Simulation summary

Hf₂MnNi₂ (space group Immm) by MACE-MPA-0 (machine-learned potential) => bulk modulus 135 GPa
B₅AlN₄P₂ (space group R3) by HSE => calculated smallest direct gap 3.636 eV, median energy of the optical transitions 8.229 eV
Sn₂SiSSe₅ (space group P3m1) by r2SCAN+rVV10 => hole mass (harmonic mean over directions) 0.560 m_e, shear modulus (Hill average) 20.48 GPa, Young's modulus (Hill average) 51.31 GPa, elastic constant C11 120.5 GPa, elastic constant C12 39.49 GPa
InB₅N₃P₃ (space group Cm) by PET-OMAD-S (machine-learned potential) => energy of formation -0.4 eV/atom
Cu₄Co₈Sn₃Si (space group R3̄m), 4 GPa by GGA-PBEsol => net moment 0.0 μB/atom
CrCl3 (space group Pm-3m) by LAK (remark: not the ground state) => net moment 0.8 μB/atom; vs measured: CrCl3 (rhombohedral low-temperature phase, R-3): saturation moment per atom = 0.75 μB (in a saturating field, 2 K, magnetization)
tetragonal BiOBr (space group P4/nmm) by HSE06+BSE => refractive index at 589 nm with excitons 2.669; vs measured: BiOBr (layered BiOBr, P4/nmm): refractive index = 2.2 (nanostructure, at 1550 nm, in the basal plane, spectral ellipsometry)
Y₄AuAl₃ (space group Pmm2) by r²SCAN => density of states within about 0.2 eV of the Fermi level 0.785 states/eV per atom